First-principles data

r²SCAN+D4 run on GaAsCl₈ (F-43m) finished: volume = 29.1 Å³/atom
r²SCAN run on CaB₂C₂ (Pbcn) finished: volume = 11.2 Å³/atom
r²SCAN+rVV10 run on ZrCl (P4/nmm) finished: volume = 23.8 Å³/atom; vs experimental value: ZrCl (R-3m): volume 22.37 Å³/atom (diffraction)
r²SCAN run on Sc₃BBi (Pm-3m) finished: volume = 20.4 Å³/atom
r²SCAN+rVV10 run on TaWTe (P4/nmm) finished: volume = 20.6 Å³/atom
r²SCAN+rVV10 run on AgBTe₂ (I-42d) finished: volume = 23.9 Å³/atom
r²SCAN run on ScIrGe (Pnma) finished: volume = 16.7 Å³/atom
GGA-PBEsol run on Pt₃Hg (P4/mmm) finished: volume = 16.1 Å³/atom
HSE run on ordered K₀.₅Na₀.₅CaCO₃F (P-3m1) finished: volume = 15.6 Å³/atom
r²SCAN+rVV10 run on CrTe₂Cl (Cmcm) finished: volume = 28.2 Å³/atom
r²SCAN run on HfNb₆Pt (P4mm) finished: volume = 18.1 Å³/atom
r²SCAN run on GdTi₃H₈ (Pm-3m) finished: volume = 8.5 Å³/atom